First-principles data

At the r2SCAN+rVV10 level, BiTaO4 in No. 60 shows a V/N of 14.1 Å^3/atom. As measured, BiTaO4 (Pnna) has a volume of 13.72 Å³/atom (diffraction).
According to linear response in r2SCAN, Sc4S3 in Cmmm has an electron-phonon coupling strength of 0.36.
According to Meep, on r2SCAN, MnPt2Au in No. 123 has a WGP ER (λ = 248 nm) of 21.3 dB and a transmission of the wire grid at 248 nm of 45 %.
At the r²SCAN level, the BaCa2UN4(1 0 1) surface in No. 42 (remark: may be polar) shows an E_surf of 0.70 J m⁻².
At the HSE06 level, SrAl2O4 in P21 shows a calculated VBM–CBM gap of 5.95 eV. Measurements on SrAl2O4 (P21) find a band gap of 6.5 eV.
According to r2SCAN, of the electrons alone, at long wavelengths, chalcopyrite CuAlTe2 has an optical birefringence of 0.008 and an optical index n of 2.929. Experiment gives it a refractive index of 3.3 (chalcopyrite).
At the r²SCAN level, RuTaO4 in No. 12 shows an enthalpy of formation of -2.14 eV per atom.
According to r2SCAN+rVV10, K3NaMo2O8 in No. 15 has a V/N of 16.4 Å^3/atom. Experimentally, it has a volume of 17.14 Å³/atom (290 K, diffraction).
According to r²SCAN, Nb2VB6 in No. 191 has a V/N of 8.7 Å^3/atom.
According to r²SCAN, ErB2C2 in No. 127 has an enthalpy of formation of -0.53 eV per atom.
According to HSE06, Na4Sr2SiAs4 in No. 9 has a calculated VBM–CBM gap of 1.26 eV.
According to r2SCAN+U, the (10-12) surface of Sr2CrNbO6 in P63/mmc (remark: may be polar) has an E_surf of 1.54 J m⁻².
According to r²SCAN, the (102) surface of ThCr2Si2-type LaCo2Si2 in I4/mmm has an E_surf of 1.56 J m⁻².
At the r²SCAN level, benitoite-type BaSnSi3O9 shows a shear modulus μ of 55 GPa and a modulus of elasticity of 143 GPa.
At the HSE06 level, K6Ti2O7 in No. 14 (remark: without LO-TO splitting) shows a top zone-centre optical mode of 833 1/cm.
At the r²SCAN level, the Co7Al3(1 0 1) surface in No. 12 shows an E_surf of 2.23 J m⁻².